Simulation summary

We ran r²SCAN on a (001)-oriented surface of PbSeO3 in P21/m (19.2 Å film) and found that its E_surf is 0.2 J m⁻².
We ran GGA-PBE on an ultrathin sheet of ZrSSe in P-3m1 (4 layers) and found that its VBM depth below vacuum is 5.9 eV.
When Zr3VC2N2 in C2/m is calculated with GGA-PBE, the cell length a is 5.566 angstrom, the unit-cell edge length b is 3.212 angstrom, the c is 10.53 angstrom, the mass per unit volume is 6.747 g cm⁻³, the average nearest-neighbor distance is 2.235 angstrom and the mean Zr–neighbor distance (6 nearest neighbors) is 2.295 angstrom.
When PdNiGe in Pmn21 is calculated with PET-OMat-S (machine-learned potential) (remark: without LO-TO splitting), the ω_max(Γ) is 262 cm⁻¹.
We ran HSE06@PBE on a (110)-oriented surface of AgO4I in I-42m (14.7 Å film) and found that its EA is 6.0 eV.
We ran GGA-PBE on a (010)-oriented surface of InGa2Sb3 in Imm2 (6.7 Å film) and found that its E_surf is 0.4 J m⁻².
We ran r²SCAN on a (11-20)-oriented surface of CrMoCN in P-6m2 (6.9 Å film) (remark: doubtful) and found that its density of states within about 0.2 eV of the Fermi energy is 0.587 states/eV per atom.
We ran GGA-PBE on rutile TiO2 in P42/mnm and found that its V/N is 11 Å³/atom. As measured, TiO2 (P42/mnm) has a volume of 10.41 Å³/atom (diffraction).
When an ultrathin sheet of TiSnS2TeSe is calculated with MACE-MPA-0 (machine-learned potential), the ΔEf is -0.7 eV per atom.
We ran GGA-PBE on Ni in Fm-3m and found that its density of states within about 0.2 eV of the Fermi energy is 1.606 states/eV per atom, its mean Fermi velocity ⟨vF⟩ is 2.919 10⁵ m/s, its electron spin polarization in an energy window around EF is -79.59 % and its maximum spin magnetic moment on a single atom is 0.659 μB. When it is measured, the ordered moment is 0.6 μB (for Ni, reduced to saturation at 0 K).
We ran LAK on substitutional As on the Se site (AsSe) in Pb2SSe in Pmmn (1 in 8) (remark: doubtful: it includes the strain energy of another functional's geometry) and found that its ΔE_sub is 2.0 eV.
We ran GGA-PBEsol on a neutral vacant Ta site (VTa) in TaWS2Se2 in P-6m2 (24-atom cell, from the pure elements) (remark: doubtful: it includes the strain energy of another functional's geometry) and found that its formation energy is 3.4 eV.
When SiGe in R3m (under +2.4% of biaxial strain in the (0001) plane ({111} on the underlying cubic axes)) is calculated with GFN1-xTB (tight binding), the computed max. energy gap near EF is 0.240 eV and the computed ε(lowest unoccupied) − ε(highest occupied) is 0.240 eV. In experiments on Si0.5Ge0.5 (alloy, amorphous), the optical gap is 1.45 eV (film, hydrogenated a-Si,Ge:H, about 50 at.% Ge, glow discharge, Tauc plot).
We ran GGA-PBEsol on a neutral vacant Mg site (VMg) in MgMnO3 ilmenite (40-atom cell) (remark: doubtful: the moment doesn't fit the electron count, so bands are partly filled on this k-mesh) and found that its total spin moment per cell is 1.817 μB and its maximum spin magnetic moment on a single atom is 2.627 μB.
When K9Te3HF2 in P-3m1 is calculated with PBE0, the computed VBM–CBM gap is 4.4 eV.
We ran r²SCAN+SOC on a (100)-oriented surface of ZrTiSi2 in Pmn21 (3.7 Å film) and found that its work function φ is 4.0 eV.